Task: estimate the r2SCAN meta-GGA result for V7Cr6 [R-3m].
Answer: electronic density of states near the Fermi level (within about 0.4 eV) 0.925 states/eV per atom

Q: What does r²SCAN+rVV10 give for PbC2O4 [C2/c] (+1.6% biaxial strain in the (010) plane)?
A: The maximum first-shell bond length around oxygen is 1.269 Å and the strain perpendicular to the (010) plane is -1.949 %.

Task: estimate the DFT (PBEsol) result for Co4In3Ge [P4/mmm] (at 10 GPa).
Answer: average volume per atom 13 Å³ per atom

Q: What does GFN1-xTB (tight binding) give for TiS2 [C2/m]?
A: The bulk modulus B0 is 66 GPa.
Experimentally, TiS2 (P-3m1) has a bulk modulus of 45.9 GPa (by x-ray diffraction under pressure).